CaMn2NAs (space group Cmcm); BEEF-vdW; maximum spin magnetic moment on a single atom 3.150 μ_B
ZrIrGa2 (space group Cmcm); SG4; N(E) within ~0.4 eV of EF 0.477 states/eV per atom
MgPbSnS3 (space group P3m1), (11-20) surface, 5.9 Å film; HSE06; electron affinity (EA) 3.8 eV
Mn3Ga2Al2 (space group C2/m); N12 (remark: doubtful: it includes the strain energy of another functional's geometry); ΔHf -0.2 eV atom⁻¹
Pd6Pt2Zn3Cd (space group I4mm); HSEsol; mean atomic volume 14 Å³ per atom
Ni4GeSi (space group Pmn21), (100) surface plane, 7.5 Å film; r2SCAN; work function 5.0 eV
AlBNP (space group P3m1); GW (G₀W₀@PBEsol); calculated energy gap 2.2 eV
LaPdCuSn2 (space group P4/nmm), (100) surface plane, 4.5 Å film; r2SCAN+rVV10; E_surf 1.2 J/m^2
Sr6SiSn2 (space group P-62m); PET-MAD-S 1.6 (machine-learned potential); lowest zone-centre optic mode frequency (negative when imaginary) 61.43 cm⁻¹
Ba8As4SeS (space group F-43m); HSE06; CBM effective mass 0.40 mₑ
Al6N5P (space group R3); HSE06; E_onset (α = 10 μm⁻¹) 5.140 eV; spectral reflectance at 589 nm 14.56 %; refractive index at 589 nm 2.234; extinction coefficient at 589 nm 0.000; refractive index at 193 nm 2.710; extinction coefficient at 193 nm 0.763
Be4CdZn3Te8 (space group P3m1); SG4; ΔHf -0.3 eV atom⁻¹
Ti3TaRu4 (space group P4/mmm), (110) surface, 10.9 Å film; r2SCAN; N(E) within ~0.2 eV of EF 0.634 states/eV per atom
stannous sulfide (SnS) (space group P4/m), Te_S defect (site 1 of 2), 1 in 16; r2SCAN+rVV10 (remark: doubtful: it includes the strain energy of another functional's geometry); energy of substitution 0.7 eV
Ag2GeS3 (space group Cc), (010) surface plane, 12.1 Å film; r2SCAN+D3(BJ)-ATM; electron affinity (EA) 4.6 eV
MgTa2S4 (space group Pnnm); LDA (remark: doubtful: it includes the strain energy of another functional's geometry); ΔHf -1.4 eV atom⁻¹
double perovskite Ba2EuNbO6 (space group I4/m), V_O^{×} defect (6-fold site), 30-atom cell; r2SCAN (remark: doubtful: the run may have ended in a false, metastable or unconverged electronic or spin state); N(E) within ~0.4 eV of EF 0.429 states/eV per atom; maximum spin magnetic moment on a single atom 6.395 μ_B
Pt2SnSb3 (space group Pm); PBEsol; N(E) within ~0.4 eV of EF 0.281 states/eV per atom
HfPtAl (space group P-62c), Au_Pt defect (9-fold site), 1 in 12; r2SCAN; energy of substitution 1.5 eV
16H polytype of cadmium diiodide (space group P63mc), ultrathin sheet, 2 layers; r2SCAN+rVV10; calculated Eg (direct) 3.020 eV; vs experiment: CdI2 (4-layer polytype, P-3m1): smallest direct gap = 3.6 eV (film, 150 nm, 295 K, optical absorption)
Sc2Rh4ZnSn (space group R-3m), (10-10) surface plane, 3.8 Å film; PET-OMat-S (machine-learned potential); E_surf 1.6 J/m^2
Si2CSn (space group Fmm2); PBEsol; mean atomic volume 19 Å³ per atom
AuAsTe (space group C2/m), (001) surface plane, 13.1 Å film; r2SCAN+D3(BJ) (remark: doubtful: it includes the strain energy of another functional's geometry); E_surf 0.3 J/m^2
Zr2TiNbN4 (space group P4mm), (110) surface plane, 11.1 Å film; r2SCAN+SOC (remark: doubtful: it includes the strain energy of another functional's geometry); E_surf 1.4 J/m^2
VPd12 (space group Im-3); LDA; N(E) within ~0.4 eV of EF 1.286 states/eV per atom
CdHfF6, film with its surfaces parallel to the (001) planes, about 8 Å thick; HSE12s; electron affinity (EA) 3.9 eV
Fe4Co3 (space group R-3m), (10-11) surface, 10.1 Å film; HSE06; work function 3.9 eV
HfZrTa2Ge2 (space group I4mm), neutral Zr vacancy, 30-atom cell; r2SCAN; N(E) within ~0.4 eV of EF 0.545 states/eV per atom
silver metaborate (AgBO2) (space group I-42d), S_O defect, 1 in 16; r2SCAN+D3(BJ); energy of substitution 2.1 eV
V5S8 (space group C2/m), Bi substituting for V (site 1 of 3), 1 in 10; r2SCAN; net spin magnetization integrated over the cell 16 μ_B; maximum spin magnetic moment on a single atom 2.005 μ_B
Cs2Mn3Se4 (space group Ibam), Mn_i^{×} defect, 36-atom cell, from the pure elements; HSE06 (remark: not the ground state; doubtful: it includes the strain energy of another functional's geometry); defect formation energy 1.8 eV
Sc2IrO6 (space group P42/mnm), (001) surface plane, 4.7 Å film; r2SCAN; work function 3.5 eV